## BaCuAu (0001) [#194]
r²SCAN+rVV10 results
surface energy σ: 0.95 J m-2

## cubic double perovskite Pb2MgWO6 (1 1 0)
DFT (r2SCAN) results
surface energy σ: 0.83 J m-2

## Li2BeSiTe4 [#82]
DFT (r2SCAN) results
formation energy from the elements: -0.61 eV per atom

## SiNF [#29]
DFT (r2SCAN) results
energy relative to the most stable decomposition products: -28 meV atom⁻¹

## HO–Si–NH–Si(NH)–NH2 surface dimer under −1% strain
VASP (PBE, initial state) results
shift of the oxygen 1s core level: -0.47 eV
right-atom Si 2p core level shift: 0.59 eV

## BeAl2S4 [#227]
DFT (r2SCAN) results
formation energy from the elements: -1.23 eV per atom

## Mg3Nb6O9F2 [#164]
HSE06 with spin-orbit coupling results
calculated Eg: 0.00 eV

## Pb2LaO3I [#51]
r²SCAN+rVV10 results
calculated Eg^dir: 2.97 eV

## PtHg [#166]
r²SCAN+rVV10 results
formation energy from the elements: 0.14 eV per atom
measured: PtHg (P4/mmm): formation enthalpy = -18.4 kJ/mol, or -0.09535 eV/atom (quoted)

## Cu-[B]-CHA zeolite with 3 Ge
Our DFT code (PBE-D4) results
E_bind(N2): 74.6 kJ/mol
E_bind(CO2): 42.2 kJ/mol
mass density (ρ): 1.94 g/cc
PLD: 3.1 Å

## crystal of Ga2O3 with calcium doping of 10^16 per cm³, thermally annealed at 750 °C following 750 °C growth at anion share 1 under hydrogen at 10^0 bar
Our DFT code (r²SCAN) results
remark: hydrogen from H2 or its compound with the anion, whichever gives it the lower chemical potential
acceptor ionization energy: 0.385 eV

## H2N–Si–Si(NH)–H dimers at +1.5% strain
DFT (PBE) results
strain and steric energy penalty: 1.15 eV per dimer
ionisation potential: 3.99 eV

## Ir2BeSi [Fm-3m]
DFT (r2SCAN) results
ρ_calc: 14.80 g/cc
energy relative to the most stable decomposition products: 63 meV atom⁻¹
crystal binding energy relative to isolated atoms: 6.36 eV per atom
N(EF): 0.27 per eV per atom

## Ta2MoBeB5 [#5]
DFT (r2SCAN) results
magnetic moment per atom: 0.00 Bohr magnetons per atom

## CsCaNi4As4 (0 0 1) [#123], ISPIN = 1
DFT (PBE) results
surface energy σ: 0.24 J m-2

## Na3H(OH)2 [#12], element: Na, temperature: 600, vacancies: 2
PET-MAD, by classical dynamics results
remark: an upper limit
log₁₀ D*(Na) (value or upper bound, 600 K, 2% Na vacancies, uMLIP MD): -6.57 cm²/s
log σ_ion (or upper bound) for Na from uMLIP MD at T = 600 K and 2% Na-site vacancy concentration: -1.60 S/cm

## Si, doped with 10^20 cm⁻³ Ga, grown at 650 °C
Our DFT code (r²SCAN) results
remark: an upper limit
log10 of the number of compensating elementary charges per cm³: 12

## CaFeO3 [#74]
r²SCAN+U results
max. atomic moment: 3.48 μ_B
μ0M: 0.87 T
magnitude of the spin polarization at the Fermi level: 100 %
magnetic energy difference ΔE = E_other − EFM (lowest-energy other order): 18 meV per magnetic atom
measured: CaFeO3 (Pnma): ordered moment = 3.5 μB (for Fe, the larger of two Fe moments, in a spiral model, at 15 K, by neutron diffraction, on a powder)

## ZrO2: monoclinic ZrO2 with 1 Nb added, and 2 O and 1 Zr removed, in charge state +2, structure 6c306d
Our DFT code (PBEsol) results
relative energy (starting structure = 0): -0.48 eV

## CsAlW2O8 [#164]
DFT (r2SCAN) results
ρ_calc: 4.95 g/cc
energy relative to the most stable decomposition products: 23 meV atom⁻¹
crystal binding energy relative to isolated atoms: 6.14 eV per atom

## GaAlSiO5 [#2]
DFT (r2SCAN) results
ρ_calc: 4.43 g/cc
energy relative to the most stable decomposition products: 26 meV atom⁻¹
crystal binding energy relative to isolated atoms: 5.96 eV per atom

## CdBr2 (0001) [#166]
r²SCAN+rVV10 results
E_vac − E_CBM with the slab's XC functional: 4.13 eV
E_vac − E_VBM (slab's XC functional): 7.57 eV

## MgO: MgO with 1 B, 1 C and 1 H added, and 1 O removed, in charge state +2, structure b76620
DFT (r2SCAN) results
relative energy (starting structure = 0): -2.35 eV

## crystal of SnS with sodium doping of 10^19.65 per cm³, thermally annealed at 250 °C following 250 °C growth at anion share 1 under hydrogen at 10^−2 bar
VASP (PBEsol with hybrid band edges) results
remark: hydrogen from H2 or its compound with the anion, whichever gives it the lower chemical potential; in holes, at the solubility limit
log10 of the doping limit in cm⁻³: 19.51

## MgGa2S4 (0001) [#164]
HSE06, with the vacuum from r²SCAN+rVV10 results
HSE06-calculated ionization energy (IE): 6.20 eV
hybrid-functional (HSE06) electron affinity at the most stable facet: 3.78 eV

## KTl3O2F4 [P21/m]
DFT (PBE) results
magnetic moment per atom: 0.00 Bohr magnetons per atom

## SrAgBi [#129]
r²SCAN+rVV10 results
energy relative to the most stable decomposition products: 34 meV atom⁻¹
N(EF): 0.04 per eV per atom

## SiMeCl2(NMe2), 400 °C
B3LYP-D3(BJ) results
energy at the saddle point on the oxide surface: 0.27 eV
reaction energy on oxide: -0.64 eV

## EuAgP [P63/mmc]
DFT (r2SCAN) results
ρ_calc: 7.28 g/cc
energy relative to the most stable decomposition products: -6 meV atom⁻¹
crystal binding energy relative to isolated atoms: 3.71 eV per atom
N(EF): 0.13 per eV per atom

## Si: the Si(001) surface with 1 B, 1 Ge and 1 Si added, structure 10c047
Our DFT code (PBEsol) results
relative energy (starting structure = 0): -1.40 eV

## threefold-coordinated oxygen vacancy adjacent to Sr in HfO2 at Δμ(O) = −1.9 eV
VASP (PBEsol, Makov-Payne) results
remark: Fermi level 2 eV below the conduction edge
defect formation energy: 2.56 eV

## NaPa4 [P4/nmm]
DFT (r2SCAN) results
atomic volume: 27.3 Å3/atom